CsErSiS4 [P212121] | r2SCAN+rVV10 | volume 26.0 Å³/atom; vs measured: volume = 26.51 Å³/atom (diffraction)
TlInGa2Br8 [I-4m2] | r2SCAN+rVV10 | mean Bader basin volume (Tl) 30.3 Å³ | mean Bader basin volume (In) 29.0 Å³ | mean Bader basin volume (Ga) 12.8 Å³ | mean Bader basin volume (Br) 40.8 Å³
Fe2Pd2Pt [Immm] | r²SCAN | site moments (Fe) 3.37 μB | site moments (Pd) 0.33 μB | site moments (Pt) 0.43 μB
C4H10CdN6OS2 [P2/c] | r2SCAN + SOC | valence spin splitting 0.00 meV | valence spin splitting coefficient α 0.00 eV Å | conduction spin splitting 0.00 meV | conduction spin splitting coefficient α 0.00 eV Å